[r2SCAN+rVV10] rhombohedral gallium(II) sulfide (GaS) [R-3m], biaxial ε_∥ = -2.4%, (0001) plane: theoretical bandgap = 2.04 eV [measured: GaS (3-layer polytype, R-3m): band gap 2.55 eV (film, room-temperature photoluminescence)]
[optB88-vdW] SnSi2Ge3 [Imm2], -0.5% uniaxial strain along [001]: V/N = 24.5 Å³/atom
[LDA] triclinic ordered WS1.25Se0.75 [P1] (remark: doubtful: it includes the strain energy of another functional's geometry): E_form = -0.87 eV per atom
[PBEsol] rhombohedral scandium aluminate (ScAlO3) [R32], biaxial ε_∥ = -0.75%, (11-20) plane: unit-cell parameter a = 5.043 Å, unit cell dimension c = 13.46 Å, crystal density = 4.002 g/cm3, average nearest-neighbor distance = 1.946 Å, minimum first-shell distance around O = 1.899 Å, first-shell O bond distance (max.) = 2.007 Å [measured: unstrained ScAlO3 (perovskite, Pnma): density 4.28 g/cm³]